Computed values

Crystal, Space group, System, Functional, Remark, Result, observed
Sr4V2O4(Se2O5)(SeO3)4, Fdd2, on the r2SCAN structure, "r2SCAN+DMFT at 600 K, paramagnetic", -, calculated band gap 3.20 eV, "band gap = 2.66 eV (powder, UV-vis diffuse reflectance)"
B1 BaS, -, -, DFT-LDA, -, calculated least direct gap 1.98 eV, "smallest direct gap = 3.94 eV (NaCl type, single crystal, 2 K, direct gap at X point)"
Ag2GeS3, Cmc21, -, vdW-DF3-opt2, -, formation energy -0.23 eV per atom, "formation enthalpy = -198 kJ/mol (298 K, EMF)"
brunogeierite (Fe2GeO4), -, on the r2SCAN+U structure, PBE0, -, calculated least direct gap 2.91 eV, "optical gap = 2.3 eV (spinel, single crystal, approximate, optical absorption edge)"
paraelectric SbSI, -, -, "vdW-DF3-opt2, Reuss's bound, as under hydrostatic pressure", -, bulk modulus 21 GPa, -
beta-Ge3N4, P63/m, -, "PET-MAD (a learned potential that was trained on r2SCAN), at its own relaxed structure and not DFT's", -, formation energy -0.16 eV per atom, Ge3N4 (phase not stated): formation enthalpy = -65.3 kJ/mol (298 K)
Fe4O5, Cmcm, -, "PBEsol, at 300 K with vibrations, on the crystal relaxed again in that", -, volume 9.6 Å³ per atom, volume = 9.94 Å³/atom (diffraction)
BiTeI, P3m1, on the r2SCAN+rVV10 structure, r2SCAN meta-GGA, -, electronic permittivity 10.5, electronic permittivity = 19 (in the basal plane)
1T-PtS2, -, on the r2SCAN+rVV10 structure, an optimally tuned hybrid with spin-orbit coupling, -, calculated band gap 1.16 eV, band gap = 0.95 eV (layer-type structure)
Cs2W3O9(TeO3), P6_3, -, "MS2, Reuss's bound, as under hydrostatic pressure", -, bulk modulus 40 GPa, -
orthorhombic Sb2Se3, Pnma, on the r2SCAN+rVV10 structure, "HSE06, changed by as much as spin-orbit coupling changes the semilocal one", -, calculated band gap 1.31 eV, "band gap = 1.2 eV (orthorhombic, 0 K, approximate)"
L12 Mn3Ir, Pm-3m, -, DFT-LDA, -, spin moment of Mn 1.73 μB, "ordered moment = 2.6 μB (L12 (AuCu3 type), for Mn)"
Pr2Te4O11, C2/c, -, HSE06+D3, -, lattice constant a 12.588 Å; lattice constant b 5.211 Å; lattice constant c 16.165 Å; cell angle β 106.07 degrees, -
pyrite FeS2, Pa-3, -, r2SCAN0, -, elastic constant C33 341 GPa; elastic constant C44 119 GPa; elastic constant C66 119 GPa, "C44 = 105.2 GPa (pyrite, single crystal, 298 K)"
Cs2AgF4, Cmce, -, r2SCAN meta-GGA, -, calculated least direct gap 1.31 eV, -
orthoferrite TmFeO3, -, -, r2SCAN+U, 4f levels left out, calculated band gap 2.71 eV, -
hexagonal La2O2S, P-3m1, -, GGA-PBE, -, lattice constant a 4.066 Å; lattice constant c 6.968 Å, "a = 4.051, c = 6.943 Å (hexagonal)"
La2O2Te, I4/mmm, -, GGA-PBE, -, formation energy -3.00 eV per atom, -
hcp Tm, P63/mmc, -, revPBE, 4f moments left out, net magnetic moment 0.00 μB per atom, saturation moment per atom = 7.14 μB (low-temperature saturation magnetization)
rutile OsO2, -, -, GGA-PBEsol, -, volume 10.6 Å³ per atom, volume = 10.75 Å³/atom (diffraction)
Fe2(SeO3)3, P6_3/m, -, r2SCAN+rVV10, in its own antiferromagnetic order, net magnetic moment 0.00 μB per atom, -
Ba2BiInSe5, Cmc2_1, -, r2SCAN meta-GGA, -, volume 31.1 Å³ per atom, "volume = 30.29 Å³/atom (293 K, diffraction)"
BiCu3O2(SeO3)2Cl, Pmmn, -, BLYP, -, spin moment of Cu 0.57 μB, -
chrysoberyl (BeAl2O4), -, -, PBE0, -, formation energy -3.10 eV per atom, formation enthalpy = -2301 kJ/mol (298 K)
RbFeMo2O8, P-3m1, -, optB86b-vdW, in its own antiferromagnetic order, net magnetic moment 0.00 μB per atom, -
orthorhombic LiBH4, -, -, vdW-DF3-opt2, -, lattice constant a 6.951 Å; lattice constant b 4.344 Å; lattice constant c 6.557 Å, -
CsCl-type MgAg, -, -, r2SCANh, -, elastic constant C33 85.6 GPa; elastic constant C44 53.2 GPa; elastic constant C66 53.2 GPa, "C44 = 49.4 GPa (beta', single crystal, 200 K)"
CuNb3O8, P2_1/c, -, vdW-DF-cx, -, calculated least direct gap 0.88 eV, "smallest direct gap = 1.45 eV (powder, optical absorption edge)"
IrSe2, Pnma, on the r2SCAN structure, CAM-B3LYP, -, calculated band gap 3.15 eV, "optical gap = 1.0 eV (orthorhombic, polycrystal, p-type, approximate value)"
EuB6, Pm-3m, -, rVV10, -, elastic constant C33 438 GPa; elastic constant C44 66.5 GPa; elastic constant C66 66.5 GPa, "C44 = 60 GPa (single crystal, 200 K, ultrasonic)"
A15 V3Ga, Pm-3n, -, DFT-LDA, -, formation energy -0.21 eV per atom, -
Sr2InNbO6, P21/c, -, revPBE, -, lattice constant a 5.811 Å; lattice constant b 5.869 Å; lattice constant c 10.093 Å; cell angle β 125.26 degrees, "a = 5.735, b = 5.742 Å (neutron powder diffraction, on the paper's own axes)"